Simulation summary

| compound | space group | case | functional | result | observed |
|---|---|---|---|---|---|
| LaOH(110) surface | F-43m | 7.9 Å film | hybrid DFT (HSE06) | calculated E$_g$ (direct) 4.308 eV | - |
| barium yttrium cobalt oxide BaYCo$_2$O$_5$ | P4/mmm | - | DFT (r2SCAN) | a 3.889 Å; lattice parameter c 7.347 Å | a = 3.891, c = 7.499 Å (diffraction) |